With optB88-vdW, we obtain for Ge1 Hf1 N8 Si3 Zr1 [Pm, #6] (remark: doubtful: it includes the strain energy of another functional's geometry) a formation energy of -1.04 eV/atom.

Calculations on Hf1 N5 Ti4 [Immm, #71] with GGA-PBEsol yield a formation energy of -1.94 eV/atom.

With PET-OMat-S (machine-learned potential), we obtain for MnP-type PdSi [Pnma, #62] a formation energy of -0.53 eV/atom. In experiments on PdSi (Pnma), the formation enthalpy is -57.7 kJ/mol (298 K).

Calculations on C6 Nb3 Ta1 V2 [C2/m, #12] with PET-OMAD-S (machine-learned potential) yield a formation energy of -0.57 eV/atom.

With MACE-MPA-0 (machine-learned potential), we obtain for Al1 In1 P2 [Cm, #8] a formation energy of -0.41 eV/atom.

Calculations on Mo2 P4 Ta1 W1 [Pmm2, #25] with WC yield a formation energy of -0.74 eV/atom.

With GGA-PBEsol, we obtain for MgZn2Si2GeP6 [Cm] a formation energy of -0.16 eV/atom.

With rev-vdW-DF2, we obtain for Au1 Li1 Sn2 [P-3m1, #164] (remark: doubtful: it includes the strain energy of another functional's geometry) a formation energy of -0.23 eV/atom.

With MACE-MPA-0+D3(BJ) (machine-learned potential), we obtain for Ga1 In1 S1 Te1 [Pmn2_1, #31] a formation energy of -0.37 eV/atom.

With DFT-LDA, we obtain for Al1 Ga1 In3 N8 Sc2 Y1 [Cm, #8] a formation energy of -1.00 eV/atom.

With optB88-vdW, we obtain for RhO2 [P42/mnm] a formation energy of -1.09 eV/atom. In experiments on RhO2 (P42/mnm), the formation enthalpy is -244.9 kJ/mol, or -0.8462 eV/atom (powder, 298.15 K, solid-state EMF cell).

With revTPSS, we obtain for SrPbGe2O6 [P4/mmm] (remark: doubtful: it includes the strain energy of another functional's geometry) a formation energy of -1.87 eV/atom.

With DFT-LDA, we obtain for Sb2SeTe2 [Cm] (remark: doubtful: it includes the strain energy of another functional's geometry) a formation energy of -0.17 eV/atom.

With GGA-PBEsol, we obtain for Fe2P-type Pt2Ge [P-62m] (remark: doubtful: it includes the strain energy of another functional's geometry) a formation energy of -0.37 eV/atom.

Calculations on Th4O4SeS3 [I4mm] with r²SCAN yield a formation energy of -3.33 eV/atom.

With PET-MAD-S 1.6 (machine-learned potential), we obtain for Mo1 Ta1 W1 [Fmm2, #42] a formation energy of -0.06 eV/atom.